First-principles data

At the WC level, a two-dimensional (2D) nanosheet of TaSe2 in P63/mmc (layer number N = 1) shows a theoretical Eg of 0.00 eV. In the lab, bulk TaSe2 (P63/mmc) shows a band gap of 0 eV (a metal, no gap).
According to HSE06@PBE, the (110) surface of HfNF in F-43m (16.3 Å film) has a theoretical Eg of 4.35 eV.
According to HSE06@PBE, a two-dimensional (2D) nanosheet of Ga2SeS in P3m1 (2 monolayers) has a theoretical Eg of 2.48 eV.
According to HSE06@PBE, SiGe2C5 in I-42m has a theoretical Eg of 1.96 eV.
At the PBEsol+D3(BJ) level, a (1 1 1) slab of antifluorite Mg2Ge (7.4-Å-thick slab) shows a theoretical Eg of 0.85 eV. In the lab, bulk Mg2Ge (Fm-3m) shows a band gap of 0.57 eV (0 K, indirect).
At the HSE03 level, a (1 1 0) slab of BiKS2 in P4/mmm (8.9-Å-thick slab) (remark: doubtful: the step to a band edge, which was taken from another method's bands, may not hold here) shows a theoretical Eg of 0.00 eV. When BiKS2 (R-3m) is measured, the optical gap is 1.55 eV (at room temperature, by diffuse reflectance, on a powder).
According to PBE0@PBE, a (11-20) slab of Al3PAs2 in P3m1 (8.0-Å-thick slab) has a theoretical Eg of 2.56 eV.
At the GGA-PBEsol level, the (11-20) surface of CaSrF4 in R-3m (5.9 Å film) shows a theoretical Eg of 5.39 eV.
At the GGA-PBE level, the (010) surface of Sb4S3Te3 in C2/m (4.1 Å film) shows a theoretical Eg of 1.60 eV.
At the GLLB-SC level, a (1 1 0) slab of cubic Li3Sb (4.6-Å-thick slab) shows a theoretical Eg of 1.59 eV. In the lab, bulk Li3Sb (β, Fm-3m) shows a band gap of 1.25 eV.
At the HSE06@PBE level, Zn3MgO4 in Pm shows a theoretical Eg of 3.12 eV. In the lab, Zn3MgO4 (alloy, P63mc) shows a band gap of 3.83 eV (film, optical absorption).
According to GGA-PBEsol, a two-dimensional (2D) nanosheet of TiCdBr3Cl3 has a theoretical Eg of 1.66 eV.
At the DFT-LDA level, a sheet of monoclinic InSe in C2/m (1 layer) shows a theoretical Eg of 1.65 eV. When InSe (rhombohedral gamma, R3m) is measured, the band gap is 1.34 eV (few layers, 12 nm, photoluminescence).
According to GGA-PBEsol, TaNbN2 in Imm2 has a theoretical Eg of 0.40 eV.
At the HSE06@PBE level, trigonal Se in P3221 shows a theoretical Eg of 0.97 eV. When it is measured, the band gap is 1.79 eV (hexagonal (grey, metallic), 300 K).
According to HSE06@PBE, a (0 0 1) slab of monoclinic HfO2 (7.9-Å-thick slab) has a theoretical Eg of 6.07 eV. In the lab, bulk HfO2 (monoclinic, P21/c) shows a band gap of 5.8 eV.
At the GGA-PBEsol level, a (101) thin film of Co2CaAs2 (with a thickness of about 11 Å, orientation given in the ordered crystal's own axes) shows a theoretical Eg of 0.00 eV.
According to DFT-LDA, a (0 0 1) slab of FeB-type TiSi (7.5-Å-thick slab) has a theoretical Eg of 0.00 eV. Experiment gives bulk TiSi (Pnma) a band gap of 0 eV (metallic, no gap).
According to PBE+D3(BJ), a two-dimensional (2D) nanosheet of GaBiCS in R3m (2 monolayers) has a theoretical Eg of 0.27 eV.
At the GGA-PBEsol level, a (1 1 0) slab of Au2Mn in I4/mmm (9.4-Å-thick slab) shows a theoretical Eg of 0.00 eV.
At the r2SCAN+rVV10 level, SnZr2HfSe8 in C2/m shows a theoretical Eg of 0.29 eV.
At the PBEsol+D3(BJ) level, Sb2O3 in Pccn shows a theoretical Eg of 1.84 eV. In the lab, Sb2O3 (Pccn) shows an optical gap of 3.32 eV (taking the transition as direct, at an unstated temperature, by diffuse reflectance, on a powder).
According to GGA-PBE, the (001) surface of rock-salt NbC in Fm-3m (13.5 Å film) has a theoretical Eg of 0.00 eV. Experiment gives bulk NbC (Fm-3m) a band gap of 0 eV (a metal, no gap).
At the GGA-PBE level, a (1 1 0) slab of zinc-blende InP (12.6-Å-thick slab) shows a theoretical Eg of 1.00 eV. When bulk InP (sphalerite, F-43m) is measured, the band gap is 1.3 eV.
According to GGA-PBE, a (010) thin film of ZrSi (approximately 8 Å thick) has a theoretical Eg of 0.00 eV.
According to GGA-PBEsol, calcite CaCO3 in R-3c has a theoretical Eg of 5.00 eV.
According to DFT-LDA, GaAlAs2 in Pmn21 has a theoretical Eg of 1.03 eV.
At the HSE03 level, a sheet of W2MoTe3Se3 shows a theoretical Eg of 1.68 eV.
At the PBE0@PBE level, alpha-PbO2-type SiO2 shows a theoretical Eg of 8.44 eV. Experiment gives SiO2 (amorphous, fused silica) a band gap of 9.0 eV (298 K).
According to HSE06 hybrid DFT, the (100) surface of perovskite BaZrS3 in Pnma (10.8 Å film) has a theoretical Eg of 1.83 eV. As measured, bulk BaZrS3 (distorted perovskite, Pnma) has a band gap of 1.81 eV (ceramic, 300 K, photoluminescence).
According to GGA-PBE, a (1 0 0) slab of BiFeI in Pmn21 (3.7-Å-thick slab) has a theoretical Eg of 0.00 eV.
At the PBE+D3(BJ) level, MoWS4 in P-6m2 shows a theoretical Eg of 0.81 eV. Experiment gives MoWS4 (alloy, P63/mmc) a band gap of 1.4 eV (photoluminescence at ambient conditions).